{"formula": "Cs2PbSnBr6", "sg": "P4/m", "xc": "PBE0@PBE", "calculated minimum direct band gap [eV]": 2.303}
{"formula": "Sc2AlBiO6", "sg": "R3", "xc": "PBE", "calculated minimum direct band gap [eV]": 2.617}
{"formula": "monoclinic GaInO3", "sg": "C2/m", "case": "[010] axis strained uniaxially by -1.5%", "xc": "HSE06@PBE", "calculated minimum direct band gap [eV]": 3.510, "measured": "unstrained GaInO3 (β-Ga2O3 type, C2/m): band gap = 3.3 eV (approximate)"}
{"formula": "ordered In0.5Ga0.5P", "sg": "P3m1", "case": "+1.5% (0001) biaxial strain", "xc": "HSE06@PBE", "calculated minimum direct band gap [eV]": 1.195, "measured": "unstrained In0.5Ga0.5P (alloy, F-43m): band gap = 1.98 eV"}
{"formula": "PbBeSSe", "sg": "P3m1", "xc": "PBEsol", "calculated minimum direct band gap [eV]": 0.671}
{"formula": "ordered ZnGa1.5Al0.5O4", "sg": "R-3m", "case": "+0.75% (0001) biaxial strain", "xc": "PBE0@PBE", "calculated minimum direct band gap [eV]": 5.348}
{"formula": "Ag4ScKO4", "sg": "I-4m2", "case": "external pressure of 5 GPa", "xc": "PBEsol", "calculated minimum direct band gap [eV]": 1.093}
{"formula": "α-quartz SiO2", "case": "under uniaxial strain of +2.25% in the [0001] direction, other dimensions fixed", "xc": "HSE06@PBE", "calculated minimum direct band gap [eV]": 7.901, "measured": "unstrained SiO2 (P42/mnm): optical gap = 8.75 eV (single crystal, 290 K, optical absorption threshold)"}
{"formula": "GeZnO2", "sg": "P4mm", "case": "external pressure of 6 GPa", "xc": "PBE", "calculated minimum direct band gap [eV]": 1.504}
{"formula": "In2GaP3", "sg": "P3m1", "xc": "RPBE", "calculated minimum direct band gap [eV]": 0.742}
{"formula": "NaTaO3", "sg": "P4/mbm", "case": "at 8 GPa", "xc": "PBEsol", "calculated minimum direct band gap [eV]": 2.769, "measured": "NaTaO3 (orthorhombic, Pnma) at ambient pressure: band gap = 4.1 eV (direct)"}
{"formula": "SbF3", "sg": "Fm-3m", "xc": "GW (G0W0@PBE)", "calculated minimum direct band gap [eV]": 4.903}
{"formula": "Ni4Lu3YSb4", "sg": "P-43m", "xc": "optB88-vdW", "calculated minimum direct band gap [eV]": 0.269}
{"formula": "SnBi2ZnO6", "sg": "Cm", "xc": "BLYP", "calculated minimum direct band gap [eV]": 2.883}
{"formula": "VNbTa2O10", "sg": "Pm", "case": "-1.6% (001) biaxial strain", "xc": "PBE", "calculated minimum direct band gap [eV]": 1.558}
{"formula": "ordered W0.5Mo0.5SSe", "sg": "P-6m2", "case": "ε_biax = -3.6% in the (0001) plane, all other strains zero", "xc": "HSE06@PBE", "calculated minimum direct band gap [eV]": 1.978, "measured": "W0.5Mo0.5SSe (alloy, P63/mmc): optical gap = 1.74 eV (nanostructure, UV-Vis absorbance)"}
{"formula": "NbScCa2O6", "sg": "Pmm2", "xc": "PBE", "calculated minimum direct band gap [eV]": 2.605}
{"formula": "Ga3P2As", "sg": "P3m1", "case": "+0.8% biaxial strain in the (0001) plane", "xc": "HSE06@PBE", "calculated minimum direct band gap [eV]": 2.015}
{"formula": "ordered W0.25Mo0.75O3", "sg": "Pm", "case": "ε_biax = +2% in the (001) plane, all other strains zero", "xc": "PBEsol", "calculated minimum direct band gap [eV]": 2.420}
{"formula": "CdZnSeS", "sg": "Pmm2", "case": "-3% biaxial strain in the (001) plane", "xc": "GW (G0W0@PBE)", "calculated minimum direct band gap [eV]": 1.575, "measured": "Cd0.5Zn0.5S0.5Se0.5 (wurtzite, P63mc): band gap = 2.43 eV (film, 300 K, optical transmission)"}
{"formula": "ordered Ga0.5Al0.5N", "sg": "P4/mmm", "xc": "GW (G0W0@PBE)", "calculated minimum direct band gap [eV]": 3.153}
{"formula": "ordered W0.5Mo0.5Te2", "sg": "P-6m2", "case": "+0.5% (0001) biaxial strain", "xc": "GW (G0W0@PBE)", "calculated minimum direct band gap [eV]": 1.247}
{"formula": "ordered PbHf0.5Ti0.5O3", "sg": "Pmm2", "xc": "RPBE", "calculated minimum direct band gap [eV]": 2.405}
{"formula": "ordered W0.5Mo0.5O3", "sg": "Amm2", "case": "+1% (001) biaxial strain", "xc": "HSE06@PBE", "calculated minimum direct band gap [eV]": 2.942}